DFT results

the WP<sub>2</sub> (110) surface (space group C2/m) (8.7 Å film) was studied in DFT-PBE, where its workfunction equals 4.86 eV.

Within DFT-PBE, the NiCuAl<sub>2</sub> (100) surface (space group Imm2) (6.9 Å film) (remark: doubtful) is found to have a D(E) averaged from about 0.2 eV below to about 0.2 eV above E<sub>F</sub> of 0.387 states/eV per atom.

An ultrathin sheet of CuScAsCl (space group R3m) (3 layers) was studied in DFT-r2SCAN, where its D(E) averaged from about 0.2 eV below to about 0.2 eV above E<sub>F</sub> equals 0.867 states/eV per atom.

the NaBiS<sub>2</sub> (010) surface (space group Fdd2) (8.8 Å film) was studied in DFT-r2SCAN, where its ionization potential equals 5.19 eV.

Sn<sub>2</sub>PbSi<sub>5</sub> (space group Pm) was studied in DFT-PBE, where its enthalpy of formation equals 0.24 eV atom⁻¹.

Within DFT-PBE, the Ge<sub>2</sub>BiSbTe<sub>5</sub> (010) surface (space group Cm) (12.1 Å film) is found to have an ionization potential of 4.62 eV.

YSc<sub>2</sub>In<sub>2</sub>N<sub>5</sub> (space group R3m) was studied in SCAN, where its calculated widest DOS gap near the Fermi level E<sub>F</sub> equals 1.147 eV and its calculated occupied-unoccupied gap equals 1.147 eV.

Within DFT-PBEsol, wurtzite GaSb (space group P63mc) (remark: doubtful: the gap is so narrow that the bands may be crossed or inverted) is found to have a calculated energy band gap of 0.02 eV. Experimentally, GaSb (P63mc) has a band gap of 0.84 eV (nanostructure, monochromated valence EELS onset).

Within DFT-PBE, the MgBe<sub>3</sub>O<sub>4</sub> (11-20) surface (space group P3m1) (4.3 Å film) is found to have an ionization potential of 5.90 eV.

An ultrathin sheet of Ge<sub>4</sub>H was studied in WC, where its ionization potential equals 4.25 eV.

Within DFT-PBEsol, the Sn<sub>4</sub>GeS<sub>3</sub>Te<sub>2</sub> (010) surface (space group R3m) (4.2 Å film) is found to have an average nearest-neighbor distance of 2.647 angstrom, an extent of the slab's atomic coordinates along the surface normal of 2.334 angstrom and a shortest interatomic contact of 2.377 angstrom.

Within DFT-r2SCAN, WGeSi (space group I4mm) (remark: doubtful: it includes the strain energy of another functional's geometry) is found to have an enthalpy of formation of -0.07 eV atom⁻¹.

Within DFT-r2SCAN, a Cu<sub>Ni</sub> center in Pt<sub>2</sub>PdNiSi<sub>4</sub> (space group Pm) (1 in 4) is found to have a D(E) averaged from about 0.4 eV below to about 0.4 eV above E<sub>F</sub> of 0.276 states/eV per atom.

SnC<sub>2</sub>Si<sub>5</sub> (space group Amm2) was studied in DFT-r2SCAN (remark: doubtful: it includes the strain energy of another functional's geometry), where its enthalpy of formation equals 0.39 eV atom⁻¹.

Within DFT-r2SCAN, the Be<sub>2</sub>YNbSi<sub>2</sub> (11-20) surface (space group P-3m1) (3.7 Å film) is found to have a D(E) averaged from about 0.2 eV below to about 0.2 eV above E<sub>F</sub> of 0.758 states/eV per atom.

Within PBE+D3(BJ), the MgZnSe<sub>2</sub> (11-20) surface (space group P3m1) (6.2 Å film) is found to have an electron affinity χ of 3.20 eV.

Within PBE+D3(BJ), SnGeO<sub>4</sub> (space group Cmmm) is found to have a calculated widest DOS gap near the Fermi level E<sub>F</sub> of 0.737 eV and a calculated occupied-unoccupied gap of 0.737 eV.

Within PBEsol+D3, a neutral V<sub>Cl</sub> center in BiTeCl (space group P6<sub>3</sub>mc) (under +1.6% of biaxial strain in the (0001) plane (on the ordered crystal's own axes), 24-atom cell) (remark: doubtful) is found to have a total spin moment m<sub>s</sub> of the cell of 0.004 Bohr magnetons and a largest atomic spin magnetic moment of 0.001 Bohr magnetons.

Within DFT (LDA), Hf<sub>3</sub>TiSi<sub>2</sub>Ge<sub>2</sub> (space group Fmmm) is found to have a D(E) averaged from about 0.4 eV below to about 0.4 eV above E<sub>F</sub> of 0.553 states/eV per atom.

In<sub>2</sub>SbAs (space group P-4m2) was studied in DFT-PBE (remark: doubtful), where its G<sub>VRH</sub> equals 19.84 GPa, its modulus of elasticity (Hill average) equals 51.40 GPa, its ν<sub>VRH</sub> equals 0.295, its longitudinal wave speed c<sub>L</sub> in a polycrystal equals 3.586 km/s, its aggregate shear-wave velocity V<sub>S</sub> equals 1.933 km/s and its θ<sub>D</sub> from elastic constants equals 199.6 K.

The (110) surface of TaCo2Ag (space group Fm-3m) (6.4 Å film) was studied in DFT-PBE, where its workfunction equals 4.70 eV.

Within RPBE, a neutral V<sub>Cd</sub> center in Cd<sub>4</sub>Se<sub>3</sub>S (space group P-43m) (32-atom cell) (remark: doubtful: the moment doesn't fit the electron count, so bands are partly filled on this k-mesh) is found to have a total spin moment m<sub>s</sub> of the cell of 0.877 Bohr magnetons and a largest atomic spin magnetic moment of 0.175 Bohr magnetons.

Within rev-vdW-DF2, ScNbS<sub>2</sub>Se<sub>2</sub> (space group P3m1) (remark: doubtful: it includes the strain energy of another functional's geometry) is found to have an enthalpy of formation of -1.11 eV atom⁻¹.

Within DFT-PBEsol, Fe2P-type Pd<sub>2</sub>Ge is found to have an enthalpy of formation of -0.58 eV atom⁻¹.